formula	space group	theory	least direct gap by evGW0 [eV]	experiment
pyrite-type RuS2	Pa-3	evGW0 from r2SCAN	1.29	smallest direct gap 1.85 eV
K3BAs2	C2/c	evGW0 from r2SCAN	3.32	-
Y3GaO6	Cmc21	evGW0 from r2SCAN	6.43	band gap 5.49 eV (powder, UV-visible absorption)
phosphorus(V) fluoride	P63/mmc	evGW0 from r2SCAN	14.15	-
calcium tungsten oxide	I41/a	evGW0 from r2SCAN	6.90	-
K6CdF8	Fm-3m	evGW0 from r2SCAN	9.56	-
arsenopyrite-type RuSbTe	P21/c	evGW0 from r2SCAN	1.12	band gap 0.5 eV
Sr6HfO8	Fm-3m	evGW0 from r2SCAN	6.10	-